First-principles data

| Compound | Space group | System | lab value | Theory | Remark | Result |
|---|---|---|---|---|---|---|
| Hf₂RuNi | Immm, no. 71 | - | - | DFT-PBEsol | doubtful: it includes the strain energy of another functional's geometry | relative energy E_rel (reference: P4/mmm ordering) 18.58 meV atom⁻¹ |
| GeZr2SnO8 | Amm2 | on the lattice of HfZr2SnO8 | - | DFT-PBEsol | - | average nearest-neighbor distance 1.993 Å; mean Ge-site bond distance (CN = 4) 1.926 Å |
| α-Bi₂O₃ | - | - | - | DFT-r2SCAN | - | harmonic mean of the directional hole effective masses 1.192 m0 |
| Sr₂CaTa₃O₉ | P4/mmm, no. 123 | - | - | DFT-PBE | doubtful | near-Fermi-level density of states (DOS, window half-width ≈ 0.4 eV) 0.220 states/eV per atom |
| BiRuLa₂O₆ | R3, no. 146 | at 10 GPa | - | DFT-PBE | - | volume 13.8 Å³ per atom |
| VAlS3 | R32 | - | - | LAK | - | magnetization M 0.40 Bohr magnetons per atom |
| wurtzite InP | P63mc | at 3 GPa | InP (F-43m) at ambient pressure: volume = 25.03 Å³/atom (diffraction) | DFT-PBE | - | volume 25.2 Å³ per atom |
| LiNbO3-type NiTiO₃ | - | - | NiTiO3 (R-3): volume = 10.11 Å³/atom (diffraction) | DFT-PBEsol | - | volume 9.8 Å³ per atom |
| cubic WO₃ | - | -0.75% biaxial strain in the (110) plane | - | DFT-PBEsol | doubtful | harmonic mean of the directional hole effective masses 1.682 m0 |
| ScHf₂Nb | Pmm2, no. 25 | - | - | rSCAN | doubtful: it includes the strain energy of another functional's geometry | formation energy per atom 0.09 eV/atom |
| perovskite KTaO₃ | - | - | shear modulus = 124 GPa, Young's modulus = 316 GPa, Poisson's ratio = 0.27, Debye temperature = 311 K (single crystal) | PET-OMAD-S+D3(BJ) (machine-learned potential) | - | Hill-averaged shear modulus G_H 124.6 GPa; VRH Young's modulus 309.5 GPa; polycrystalline Poisson's ratio ν (Hill average) 0.242; polycrystalline longitudinal elastic wave velocity v_l 7.162 km s⁻¹; shear sound speed (polycrystalline) 4.176 km s⁻¹; θ_D from the mean sound velocity 594.8 K |
| WMoS₄ | Pm, no. 6 | +0.5% biaxial strain in the (001) plane | - | PBE+D3(BJ) | - | longest center-to-vertex distance in the S coordination polyhedron 2.411 Å; relative change in the (001) interplanar spacing -0.254 % |
| NbZr₃N₄ | Cmmm, no. 65 | - | - | RPBE | - | near-Fermi-level density of states (DOS, window half-width ≈ 0.2 eV) 0.395 states/eV per atom |
| Mn₂Fe₂PtNi₃ | Amm2, no. 38 | - | - | PET-OMat-S (machine-learned potential) | - | lowest zone-center optical phonon frequency (negative if imaginary) 106.2 cm-1 |
| FeWS3Se | P3m1 | - | - | rev-vdW-DF2 | - | crystallographic density D_x 6.525 g/cc; average nearest-neighbor distance 2.371 Å; lattice parameter a 3.222 Å; unit cell dimension c 11.74 Å; mean Fe-site bond distance (CN = 6) 2.272 Å |
| SrTiO₃ | R3m, no. 160 | - | SrTiO3 (Pm-3m): volume = 11.91 Å³/atom (diffraction) | rev-vdW-DF2 | - | volume 12.2 Å³ per atom |